Simulation summary

optB88-vdW gives cubic CdF2 a longitudinal wave velocity vl of 4.79 km s⁻¹, a speed of sound (shear) of 2.18 km s⁻¹ and a Debye temperature of 302 K. As measured, it has a longitudinal speed of sound of 4.829 km/s (fluorite, 295 K, Hill average of single-crystal constants, ultrasonic pulse), a transverse speed of sound of 2.26 km/s (fluorite, 295 K, Hill average of single-crystal constants, ultrasonic pulse) and a Debye temperature of 337 K (fluorite, from elastic constants).
vdW-DF3-opt2 gives TiRh3 [Pm-3m] a longitudinal wave velocity vl of 6.36 km s⁻¹, a speed of sound (shear) of 3.59 km s⁻¹ and a Debye temperature of 489 K. Experimentally, it has a Debye temperature of 526 K (calorimetric).
DFT (PBEsol) predicts that zinc-blende HgSe has a longitudinal wave velocity vl of 2.96 km s⁻¹, a speed of sound (shear) of 1.34 km s⁻¹ and a Debye temperature of 144 K. In experiments on it, the Debye temperature is 151 K.
LAK predicts that fcc Ir [Fm-3m] has a longitudinal wave velocity vl of 5.36 km s⁻¹, a speed of sound (shear) of 3.19 km s⁻¹ and a Debye temperature of 429 K. Measurements on Ir (Fm-3m) find a longitudinal speed of sound of 5.38 km/s (298 K), a transverse speed of sound of 3050 m/s (fcc) and a Debye temperature of 430 K (fcc, mean value).
PBE+D3 gives LaIn3 [Pm-3m] a longitudinal wave velocity vl of 3.60 km s⁻¹, a speed of sound (shear) of 2.04 km s⁻¹ and a Debye temperature of 226 K. Measurements on it find a Debye temperature of 168.5 K (calorimetric, from lattice specific heat above 20 K).
r2SCAN+rVV10 gives C15 HfZn2 a longitudinal wave velocity vl of 4.65 km s⁻¹, a speed of sound (shear) of 2.72 km s⁻¹ and a Debye temperature of 357 K. In the lab, it shows a Debye temperature of 289 K (cubic Laves, MgCu2 type, calorimetric, low-temperature heat capacity).
rev-vdW-DF2 predicts that rock-salt NaI has a longitudinal wave velocity vl of 2.84 km s⁻¹, a speed of sound (shear) of 1.62 km s⁻¹ and a Debye temperature of 165 K. Experiment gives it a longitudinal speed of sound of 2.72 km/s (298 K), a transverse speed of sound of 1.518 km/s (NaCl structure, polycrystal, derived from elastic constants and density, VRH average) and a Debye temperature of 156.1 K (NaCl structure, from elastic constants).
DFT (r2SCAN) predicts that zinc-blende AlP [F-43m] has a longitudinal wave velocity vl of 8.25 km s⁻¹, a speed of sound (shear) of 4.69 km s⁻¹ and a Debye temperature of 563 K. In experiments on AlP (F-43m), the Debye temperature is 687 K (300 K).
AM05 predicts that KAl3(SO4)2(OH)6 [R-3m] has a longitudinal wave velocity vl of 6.44 km s⁻¹, a speed of sound (shear) of 4.07 km s⁻¹ and a Debye temperature of 612 K.
rVV10 gives AuBe5-type ZrNi5 [F-43m] a longitudinal wave velocity vl of 5.95 km s⁻¹, a speed of sound (shear) of 3.19 km s⁻¹ and a Debye temperature of 454 K. Experiment gives it a Debye temperature of 485 K (AuBe5 type).
rVV10 predicts that PtTe [R-3m] has a longitudinal wave velocity vl of 2.93 km s⁻¹, a speed of sound (shear) of 1.49 km s⁻¹ and a Debye temperature of 167 K.
BLYP gives cubic BaSnO3 [Pm-3m] a longitudinal wave velocity vl of 5.87 km s⁻¹, a speed of sound (shear) of 3.51 km s⁻¹ and a Debye temperature of 467 K. In experiments on it, the longitudinal speed of sound is 6373 m/s, or 6.373 km/s (ceramic, 95% dense, ultrasonic pulse-echo), the transverse speed of sound is 3.81 km/s (at 95% of the theoretical density, at room temperature, by ultrasonic pulse-echo, on a sintered polycrystal) and the Debye temperature is 522 K (cubic, ceramic, from elastic constants, about 95% dense, ultrasonic pulse-echo).